Simulation summary

| Compound | Symmetry | Case | Functional | Remark | Calculated E_g^dir [eV] | experimental value |
|---|---|---|---|---|---|---|
| HfSSe | P2/m | sheet, 1 layer | r²SCAN+D3(BJ) | - | 1.136 | - |
| ZnMgO2 (11-20) surface | P3m1 | 6.5 Å thick film | HSE06@PBE | - | 4.004 | ZnMgO2 (alloy, P63mc): band gap = 4.5 eV (film) |
| ZnCd2Se3 | I-4m2 | - | TPSS | - | 0.833 | ZnCd2Se3 (alloy, P63mc): band gap = 1.99 eV (295 K, photoluminescence) |
| Na2PdC2 | P-3m1 | (11-20) surface, 4.5 Å film | HSE06@PBE | - | 2.314 | bulk Na2PdC2 (P-3m1): smallest direct gap = 2.09 eV (powder, diffuse reflectance) |
| Cd2SiO4 (0 1 0) surface | Pbam | 9.7 Å thick film | DFT (PBE) | - | 0.574 | - |
| CdI2-type MgI2 | - | atomically thin sheet, 3 monolayers | HSE06+D3(BJ) | - | 4.902 | - |
| K3P (0001) surface | P63/mmc | 15.2 Å thick film | DFT (PBE) | - | 0.343 | - |
| Y2O3 (0001) surface | R-3c | 15.2 Å thick film | HSE06@PBE | - | 3.856 | bulk Y2O3 (Ia-3): band gap = 5.6 eV (approximate) |
| Sb2Te3 | R-3m | atomically thin sheet, 3 monolayers | PBE+D3 | - | 0.269 | - |
| ScYO3 (0 1 0) surface | P21/m | 7.5 Å thick film | HSE06 hybrid DFT | - | 4.611 | - |
| Ag3LiCl4 (1 0 0) surface | C2/m | 6.4 Å thick film | LDA (VWN) | - | 1.845 | - |
| LaSi2NbO8 (1 0 0) surface | I-4m2 | 3.4 Å thick film | HSE06@PBE | - | 3.495 | - |
| NaSbTe2 | P3m1 | - | HSE06@PBE | - | 0.682 | NaSbTe2 (alloy, Fm-3m): band gap = 0.47 eV |
| GeSiO4 | P21 | (001) surface, 7.0 Å film | HSE06@PBE | - | 4.645 | - |
| Al3N2As (1 0 0) surface | Imm2 | 4.9 Å thick film | DFT (PBE) | - | 1.295 | - |
| KBrF6 (11-20) surface | R-3 | 3.8 Å thick film | HSE06@PBE | - | 5.163 | - |
| Bi3SbTe6 | Pm | - | DFT-LDA | - | 0.283 | - |
| GeSiC2 (1 1 0) surface | I-42d | H-passivated thin film, t = 7.9 Å | HSE06@PBE | - | 3.246 | - |
| Ruddlesden-Popper PbBa2O4 (0 0 1) surface | - | 20.1 Å thick film | DFT (PBEsol) | - | 1.279 | - |
| LiGe2N3 (1 1 0) surface | Cmc21 | 14.3 Å thick film | HSE06+D3(BJ) | - | 3.949 | bulk LiGe2N3 (Cmc21): band gap = 4.16 eV |
| Al2PAs (11-20) surface | R3m | 5.9 Å thick film | HSE06 hybrid DFT | - | 0.938 | - |
| monoclinic HfO2 (0 1 0) surface | - | 7.8 Å thick film | RPBE | - | 1.773 | bulk HfO2 (monoclinic, P21/c): smallest direct gap = 5.61 eV (powder, 300 K, diffuse reflectance) |
| TiHfO4 (0 1 0) surface | P21212 | 5.1 Å thick film | rVV10 | - | 2.841 | - |
| Zn2PI (11-20) surface | R3m | 4.0 Å thick film | HSE06@PBE | - | 3.699 | - |
| pyrite-type SnO2 | - | - | RPBE | - | 1.027 | SnO2 (P42/mnm): band gap = 3.5 eV (n-type electrode) |
| ZnGeBr6 | R3 | atomically thin sheet, 1 monolayer | PBEsol+D3 | - | 1.334 | - |
| AlGa2P3 (11-20) surface | P3m1 | 7.7 Å thick film | PBE+D3 | - | 1.562 | - |
| diaspore (HAlO2) | Pnma | (1 1 0) surface, 5.5 Å thick film | DFT (PBEsol) | doubtful: the cells may differ in a second way, such as a distortion that only some of them made, so their differences needn't come from the stated change | 3.356 | - |
| BiNbLi2O6 (11-20) surface | R-3 | 5.2 Å thick film | HSE06@PBE | - | 2.729 | - |
| Zn5S4Se | Imm2 | - | PBE0@PBE | - | 3.647 | - |
| Si3H | - | atomically thin sheet | HSE06 hybrid DFT | - | 2.629 | - |
| Pb5Se3Te2 (1 0 0) surface | C2/m | 6.4 Å thick film | DFT-LDA | - | 0.768 | - |